Calculated properties

PBEsol gives zircon-type O4SiTi a G_VRH of 106.8 GPa, a polycrystalline Young's modulus (Hill) of 278.6 GPa, a C11 of 406.1 GPa, a C12 of 101.2 GPa, a C13 of 178.1 GPa and a C33 of 426.9 GPa.
PET-OMat-S (machine-learned potential) gives B6Nb2W in No. 166 a volume per atom of 9 Å³/atom.
PET-OMAD-S (machine-learned potential) gives D1a Ni4W (uniaxial [110] strain of -2.4%) a strain energy of 4.787 meV per atom and a uniaxial stress (tension positive) of -5.609 GPa.
HSE06 gives C3HfSn2 in No. 156 a formation energy per atom of 0.4 eV atom⁻¹.
PBEsol predicts that AuNSr2 in No. 166 has a G_VRH of 25.28 GPa, a polycrystalline Young's modulus (Hill) of 64.63 GPa, a C11 of 79.63 GPa, a C12 of 28.79 GPa and a C13 of 32.98 GPa.
HSE06 gives Cs2SeF2Cl4 in I4/mmm (+0.75% uniaxial strain along [110]) a lowest optical-branch frequency at the BZ center (negative for an imaginary mode) of -28.92 cm^-1.
PET-OMat-S (machine-learned potential) gives CoRuY4 in No. 97 a formation energy per atom of -0.2 eV atom⁻¹.
PBEsol+DMFT predicts that CoGaMn2 in No. 216 has a largest lasting magnetic moment of any d shell in the paramagnetic regime of 3.252 Bohr magnetons and a largest unscreened (instantaneous) d-shell local moment of 3.482 Bohr magnetons.
PBEsol predicts that MgP2Pb in No. 122 has a C13 of 44.45 GPa, a C33 of 73.03 GPa, a C44 of 31.42 GPa, a Voigt-Reuss-Hill Poisson ratio ν_VRH of 0.319, a polycrystalline longitudinal sound velocity of 4.215 km s⁻¹ and a transverse elastic wave velocity in the polycrystal of 2.174 km s⁻¹.
HSE06 predicts that ScYZn2 in No. 225 has a lowest optical-branch frequency at the BZ center (negative for an imaginary mode) of 111.6 cm^-1.
HSE06 gives AgAsCaO4 in No. 82 a calculated smallest direct gap of 3.884 eV and a hole conductivity effective mass (directional harmonic mean) of 4.577 m_0.
r2SCAN predicts that P2SiZn in No. 33 has a total (electronic + ionic) dielectric constant of 11. Experiment gives P2SiZn (I-42d) a static permittivity of 11.2.
SevenNet-0 (machine-learned potential) predicts that BiMg2O6Sb in No. 148 has a volume per atom of 14 Å³/atom.
r²SCAN+rVV10 predicts that PtRu in No. 123 has a near-Fermi-level density of states (DOS, window half-width ≈ 0.2 eV) of 1.350 states/eV per atom and a mean Fermi velocity ⟨vF⟩ of 4.954 10⁵ m/s.
r²SCAN-L predicts that F6NiSn in No. 148 has a volume per atom of 13 Å³/atom. Measurements on it find a volume of 13.18 Å³/atom (diffraction).
PBEsol gives Ga2SeSi in No. 122 (+0.5% (100) biaxial strain) (remark: without LO-TO splitting) a highest Γ-point phonon frequency of 401 cm^-1.